Simulation summary

With LDA, we obtain for CdInPS (R3m) a computed E_gap of 0.62 eV.
With r2SCAN, we obtain for ordered Sn1.5Si1.5Pb (Amm2) (under 2 GPa pressure) a cell length a of 4.337 Å, a b of 8.649 Å, a c-axis length of 12.48 Å, a theoretical density of 6.061 g/cm³, a mean nearest-neighbour distance of 2.566 Å and a shortest Sn–neighbor distance in the first coordination shell of 2.609 Å.
With r2SCAN+D3(BJ), we obtain for SbGaTe3 (P2_1/m) an electron effective mass of 0.13 mₑ.
Calculations on IrCu (P4mm) with PBEsol yield a ρ(300 K) of 16.8 μΩ cm.
With PBEsol, we obtain for RhAg4 (I4/m) (uniaxially strained by +2.4% along [001], zero transverse strain) a lowest Γ-point phonon frequency excluding acoustic modes (imaginary reported as negative) of 108.9 1/cm.
Calculations on MgV2Se4 (C2/m) with HSE06 (remark: doubtful: a missing or small moment may come from starting with too little spin, or none) yield a density of states within about 0.2 eV of the Fermi energy of 0.193 states/eV per atom.
Calculations on SrZnO2 (Cmcm) with r2SCAN (remark: without LO-TO splitting) yield an ω_max(Γ) of 656 1/cm.
Calculations on TlInZnSiTe4 (I222) with BEEF-vdW (remark: without LO-TO splitting) yield an ω_max(Γ) of 330 1/cm.
Calculations on Ti2ZnN (R-3m) with HSE06 yield a density of states within about 0.2 eV of the Fermi energy of 0.409 states/eV per atom and a Fermi velocity averaged over the Fermi surface of 4.112 10⁵ m/s.
With PET-OMat-S (machine-learned potential), we obtain for ScTiNi2 (P4/mmm) a Hill shear modulus of 42.04 GPa, a Hill Young's modulus EH of 113.1 GPa, a second-order elastic constant C11 of 170.0 GPa, a second-order elastic constant C12 of 100.7 GPa, a second-order elastic constant C13 of 95.82 GPa and a second-order elastic constant C33 of 175.7 GPa.
With vdW-DF3-opt2, we obtain for wurtzite CdO (ε_biax = +1.5% in the (10-10) plane) a strain energy of 1.578 meV/atom and an average in-plane stress (tensile positive) of 1.082 GPa.
With r2SCAN, we obtain for L12 FePt3 (ε_biax = +1.6% in the (001) plane) (remark: not the ground state) an atomic volume of 14.9 Å^3/atom. Experimentally, unstrained FePt3 (Pm-3m) has a volume of 14.42 Å³/atom (diffraction).